According to DFT-HSE06, BiYO$_{3}$ (space group R3c, #161) has a computed E$_{g}$ of 4.30 eV. Experimentally, BiYO3 (defective fluorite-type cubic, Fm-3m) has a smallest direct gap of 3.6 eV (film, spectroscopic ellipsometry and optical transmission). At the DFT-HSE06 level, HgMo7Si14N28 (space group P-6m2) shows a computed E$_{g}$ of 0.00 eV. According to r2SCAN+rVV10, In$_{4}$Cu$_{3}$AgTe$_{8}$ (space group P1, #1) has a computed E$_{g}$ of 0.46 eV. At the DFT-HSE06 level, TiAlLaBaO$_{6}$ (space group Pmmm, #47) shows a computed E$_{g}$ of 3.80 eV. At the DFT-HSE06 level, Zn$_{2}$FeRuP$_{4}$O$_{14}$ (space group P$\bar{1}$, #2) shows a computed E$_{g}$ of 2.82 eV. According to an optimally tuned hybrid with spin-orbit coupling, BaAgCuGeS4 (space group I-4) has a computed E$_{g}$ of 2.33 eV. According to DFT-HSE06, B$_{3}$P (space group Pa$\bar{3}$, #205) has a computed E$_{g}$ of 2.93 eV. According to DFT-HSE06, Zn$_{8}$Sb$_{15}$IF$_{64}$ (space group Cm, #8) has a computed E$_{g}$ of 3.95 eV. According to DFT-HSE06, NaLi2TaSi4O12 (space group C2) has a computed E$_{g}$ of 6.18 eV. According to r2SCAN+rVV10, NbCa$_{4}$Li$_{10}$NaSi$_{4}$S$_{20}$ (space group I222, #23) has a computed E$_{g}$ of 1.92 eV. At the DFT-HSE06 level, ZrB$_{2}$H$_{8}$F$_{2}$ (space group Fmm2, #42) shows a computed E$_{g}$ of 5.97 eV. According to DFT-r2SCAN, Pb2ZrTcO6 (space group P21/c) has a computed E$_{g}$ of 1.14 eV. At the DFT-HSE06 level, Lu$_{2}$Ba$_{3}$O$_{5}$Cl$_{2}$ (space group I4/mmm, #139) shows a computed E$_{g}$ of 5.14 eV. According to r2SCAN+rVV10, ilmenite-type TlSbO$_{3}$ has a computed E$_{g}$ of 2.75 eV. According to DFT-r2SCAN, Mn2Be6Si (space group P-3m1) has a computed E$_{g}$ of 0.00 eV. At the r2SCAN+rVV10 level, ordered K$_{0.5}$Na$_{0.5}$H$_{2}$N$_{3}$O$_{9}$ (space group P1, #1) shows a computed E$_{g}$ of 3.39 eV. According to DFT-HSE06, SmTe2I (space group Cmcm) (remark: 4f levels left out) has a computed E$_{g}$ of 0.88 eV. According to DFT-HSE06, Cu$_{3}$AsS$_{4}$ (space group P$\bar{4}$3m, #215) (non-spin-polarized) has a computed E$_{g}$ of 1.57 eV. Experimentally, Cu3AsS4 (phase not stated) has a band gap of 1.24 eV (298 K). According to G0W0 with spin-orbit coupling, MgCdAsCl (space group I212121) has a computed E$_{g}$ of 2.33 eV. According to DFT-r2SCAN, Sn$_{2}$NaSb$_{2}$ (space group R$\bar{3}$m, #166) has a computed E$_{g}$ of 0.00 eV. According to DFT-HSE06, PdP$_{4}$F$_{12}$ (space group I$\bar{4}$3m, #217) has a computed E$_{g}$ of 5.99 eV. According to DFT-HSE06, ZnBe$_{2}$Na$_{3}$P$_{3}$ (space group P$\bar{6}$2m, #189) has a computed E$_{g}$ of 1.24 eV. At the DFT-HSE06 level, Ba2ThSb2O (space group Immm) shows a computed E$_{g}$ of 0.00 eV. At the DFT-HSE06 level, ordered Mg$_{0.2}$Zn$_{0.8}$O (space group P4$_{2}$/m, #84) shows a computed E$_{g}$ of 2.97 eV. Experimentally, Mg0.2Zn0.8O (alloy, wurtzite, P63mc) has an optical gap of 3.75 eV (film, 300 K, nominal composition, Mg fraction 0.1725 by EDX, Tauc plot of absorption).